First-principles data

| compound | symmetry | system | method | remark | result | measured |
|---|---|---|---|---|---|---|
| antifluorite Mg2Si | - | -0.75% uniaxial strain along [110] | GW (G0W0 from PBE) | - | calculated minimum direct band gap 2.450 eV | unstrained Mg2Si (Fm-3m): smallest direct gap = 2.17 eV |
| cubic BN | F-43m | - | r2SCAN+D3(BJ) | - | average volume per atom 5.8 A^3/atom | volume = 5.91 Å³/atom (diffraction) |
| NaCl-type LiH | - | - | PET-OMAD-S (machine-learned potential) | - | longitudinal sound speed in the polycrystalline material 10.17 km/s; S-wave velocity of the polycrystalline material 6.667 km/s; Debye temperature ΘD from the average sound velocity 1096 K | longitudinal speed of sound = 10.05 km/s (polycrystal, 298 K, 7Li isotope, ultrasound), transverse speed of sound = 6.7 km/s (polycrystal, 298 K, 7Li isotope, shock waves), Debye temperature = 1083 K (300 K, from elastic constants, from ultrasonic elastic constants) |
| cubic NaI | Fm-3m | - | GGA-PBEsol | - | longitudinal sound speed in the polycrystalline material 2.792 km/s; S-wave velocity of the polycrystalline material 1.558 km/s; Debye temperature ΘD from the average sound velocity 161.4 K | longitudinal speed of sound = 2.72 km/s (298 K), transverse speed of sound = 1.518 km/s (NaCl structure, polycrystal, derived from elastic constants and density, VRH average), Debye temperature = 163.2 K (calorimetric, limit at 0 K) |
| orthorhombic TaVAl6 | Cmmm | - | PET-OMAD-S (machine-learned potential) | - | S-wave velocity of the polycrystalline material 4.075 km/s; Debye temperature ΘD from the average sound velocity 543.2 K | - |
| cubic Ru | Fm-3m | - | MACE-MPA-0 (machine-learned potential) | - | average volume per atom 14.0 A^3/atom | Ru (P63/mmc): volume = 13.55 Å³/atom (diffraction) |
| Ga-I | - | - | GGA-PBE | - | average volume per atom 20.6 A^3/atom | volume = 19.47 Å³/atom (diffraction) |
| C15 ZrW2 | - | - | GGA-PBE | - | average volume per atom 18.7 A^3/atom | volume = 18.51 Å³/atom (diffraction) |
| tetragonal TiSiC2 | P-4m2 | - | vdW-DF-cx | - | E_f -0.15 eV per atom | - |
| In2AlAs3 | P3m1 | - | PET-OMAD-S (machine-learned potential) | - | average volume per atom 26.4 A^3/atom | - |
| trigonal WSiC2 | P3m1 | - | r²SCAN | - | density of states within about 0.2 eV of the Fermi energy 0.347 states/eV per atom | - |
| TaMo | P4/nmm | - | GGA-PBEsol | without LO-TO splitting | highest Γ-point phonon frequency 264 cm^-1 | - |
| trigonal SrGaGeH | P3m1 | - | GGA-PBEsol | - | lattice constant a 4.200 angstrom; unit cell dimension c 4.866 angstrom; D_calc 5.160 g cm⁻³ | - |
| Ag | - | at 20 GPa | r²SCAN | - | calculated band-gap energy 0.00 eV | Ag (Fm-3m) at ambient pressure: band gap = 0 eV (a metal, no gap) |
| AlAs | - | -0.8% biaxial strain in the (111) plane | GGA-PBEsol | - | me* 0.31 m₀ | unstrained AlAs (zincblende, F-43m): electron mass = 0.35 m_e (X minimum) |
| D022-TiGa3 | I4/mmm | - | r²SCAN | - | in-plane ρ0 × λ (⊥ c) 13.97 10⁻¹⁶ Ω m²; out-of-plane (c-axis) ρλ product 15.17 10⁻¹⁶ Ω m² | - |